First-principles data

Task: estimate the SevenNet-l3i5 (machine-learned potential) result for Ba2ZrS2Te2 (No. 139).
Answer: elastic stiffness coefficient c44 8.79 GPa, VRH Poisson's ratio 0.322, polycrystalline longitudinal sound velocity 3.559 km s⁻¹, transverse elastic wave velocity in the polycrystal 1.823 km s⁻¹ and Debye temperature ΘD from the average sound velocity 191.8 K

Q: What does DFT-HSE06 give for Sc6SiGeC2 (Fm-3m)?
A: The polycrystalline longitudinal sound velocity is 8.015 km s⁻¹, the transverse elastic wave velocity in the polycrystal is 5.040 km s⁻¹ and the Debye temperature ΘD from the average sound velocity is 639.4 K.

Measurements on unstrained NbRu2Al (Fm-3m) find a volume of 14.43 Å³/atom (diffraction).
Task: estimate the DFT-r2SCAN result for Heusler NbRu2Al (+1% biaxial strain parallel to (001)).
Answer: volume per atom 14.8 Å3/atom

Task: estimate the r2SCAN+SOC result for ScZrV2Sb2 (No. 107).
Answer: volume per atom 19.4 Å3/atom